Formula & Symmetry & System & Theory & Remark & Result & expt. \\
\hline
Al$_{4}$Sb$_{3}$Bi & Cm & - & PET-OMat-S (machine-learned potential) & - & shear modulus (Hill average) 25.57 GPa; Young's modulus (Hill average) 64.46 GPa; Poisson's ratio (Hill average) 0.260; longitudinal speed of sound in a polycrystal 4.161 km/s; transverse speed of sound in a polycrystal 2.368 km/s; elastic Debye temperature 249.3 K & - \\
BaSrSnTiO$_{6}$ & Pmmm & - & rigid-ion Morse (force field) & - & shear modulus (Hill average) 90.89 GPa; Young's modulus (Hill average) 229.2 GPa & - \\
Ta$_{4}$CN & P312 & - & PET-MAD-S 1.6 (machine-learned potential) & - & shear modulus (Hill average) 125.6 GPa; Young's modulus (Hill average) 323.4 GPa; elastic constant C11 395.5 GPa; elastic constant C12 159.0 GPa; elastic constant C13 196.4 GPa; elastic constant C33 392.9 GPa & - \\
ordered InP$_{0.375}$As$_{0.625}$ & P2 & - & GFN1-xTB (tight binding) & - & shear modulus (Hill average) 17.71 GPa; Young's modulus (Hill average) 48.19 GPa; Poisson's ratio (Hill average) 0.361; Vickers hardness (empirical estimate) 2.674 GPa; longitudinal speed of sound in a polycrystal 3.939 km/s; transverse speed of sound in a polycrystal 1.838 km/s & - \\
ordered Cd$_{0.5}$Hg$_{0.5}$S$_{0.5}$Se$_{0.5}$ & Pmm2 & - & GGA-PBE & - & shear modulus (Hill average) 15.04 GPa; Young's modulus (Hill average) 40.81 GPa; Poisson's ratio (Hill average) 0.357; longitudinal speed of sound in a polycrystal 3.294 km/s; transverse speed of sound in a polycrystal 1.554 km/s; elastic Debye temperature 170.9 K & - \\
MoRu3 & Pm-3m & - & MACE-MPA-0 (machine-learned potential) & - & shear modulus (Hill average) 167.5 GPa; Young's modulus (Hill average) 421.5 GPa; elastic constant C11 456.7 GPa; elastic constant C12 207.8 GPa; elastic constant C44 204.3 GPa; Poisson's ratio (Hill average) 0.258 & - \\
GaAlNP & P3m1 & - & DFT-LDA & doubtful & shear modulus (Hill average) 56.63 GPa; Young's modulus (Hill average) 145.3 GPa; elastic constant C11 174.5 GPa; elastic constant C12 77.19 GPa; elastic constant C13 59.72 GPa; elastic constant C33 272.9 GPa & - \\
MoSeTe & P$\bar{6}$m2 & - & PET-OMat-S+D3(BJ) (machine-learned potential) & - & shear modulus (Hill average) 34.75 GPa; Young's modulus (Hill average) 86.21 GPa; elastic constant C11 146.7 GPa; elastic constant C12 43.72 GPa; elastic constant C13 19.63 GPa; elastic constant C33 74.53 GPa & - \\
3C-silicon carbide & - & - & PBEsol+D3(BJ) & - & shear modulus (Hill average) 188.6 GPa; Young's modulus (Hill average) 442.3 GPa; energy relative to the P63mc structure 0.49 meV/atom; Poisson's ratio (Hill average) 0.172; Vickers hardness (empirical estimate) 28.48 GPa & shear modulus 192 GPa (zinc blende (3C, beta), quoted earlier experiment), Young's modulus 440 GPa (3C), Poisson's ratio 0.17 (β), microindentation hardness 2500 kgf/mm² (β, cubic) \\
BaSeO$_{4}$ (barium selenate) & F$\bar{4}$3m & lattice fixed to that of BaSO$_{4}$ & GGA-PBEsol & - & shear modulus (Hill average) 37.38 GPa; Young's modulus (Hill average) 98.22 GPa; elastic constant C11 131.2 GPa; elastic constant C12 66.17 GPa; elastic constant C44 41.06 GPa & - \\
ordered AlAs$_{0.5}$Sb$_{0.5}$ & P$\bar{4}$m2 & lattice fixed to that of Ga$_{2}$AsSb & PET-MAD-S 1.6 (machine-learned potential) & - & shear modulus (Hill average) 33.37 GPa; Young's modulus (Hill average) 84.70 GPa; elastic constant C11 111.2 GPa; elastic constant C12 25.40 GPa; elastic constant C13 46.38 GPa; elastic constant C33 91.32 GPa & - \\
In$_{3}$ScO$_{6}$ & R3 & - & SevenNet-l3i5+D3(BJ) (machine-learned potential) & - & shear modulus (Hill average) 62.40 GPa; Young's modulus (Hill average) 166.0 GPa; elastic constant C11 269.2 GPa; elastic constant C12 144.4 GPa; elastic constant C13 112.4 GPa; elastic constant C33 208.6 GPa & - \\
Pb$_{2}$CGe & R3m & - & PET-OMAD-S (machine-learned potential) & - & shear modulus (Hill average) 18.30 GPa; Young's modulus (Hill average) 48.99 GPa; elastic constant C11 70.65 GPa; elastic constant C12 37.01 GPa; elastic constant C13 38.30 GPa; elastic constant C33 90.01 GPa & - \\
TlIn3N4 & P3m1 & - & SevenNet-0 (machine-learned potential) & - & shear modulus (Hill average) 42.10 GPa; Young's modulus (Hill average) 111.5 GPa; elastic constant C11 168.9 GPa; elastic constant C12 85.30 GPa; elastic constant C13 68.43 GPa; elastic constant C33 172.8 GPa & - \\
HfWRu$_{2}$ & Pmmm & - & SevenNet-l3i5 (machine-learned potential) & - & shear modulus (Hill average) 21.15 GPa; Young's modulus (Hill average) 61.37 GPa; Poisson's ratio (Hill average) 0.451; longitudinal speed of sound in a polycrystal 4.050 km/s; transverse speed of sound in a polycrystal 1.215 km/s; elastic Debye temperature 162.4 K & - \\
cubic germanium telluride & - & - & DFT-LDA & - & shear modulus (Hill average) 48.40 GPa; Young's modulus (Hill average) 114.6 GPa; elastic constant C11 186.0 GPa; elastic constant C12 -2.38 GPa; elastic constant C44 29.93 GPa; Poisson's ratio (Hill average) 0.184 & GeTe (R3m): shear modulus 23.4 GPa (ultrasonic pulse-echo time of flight), Poisson's ratio 0.27 (resonant ultrasound spectroscopy at room temperature); GeTe (rhombohedral, R3m): Young's modulus 58.5 GPa (ceramic, 300 K, derived from ultrasonic sound velocities) \\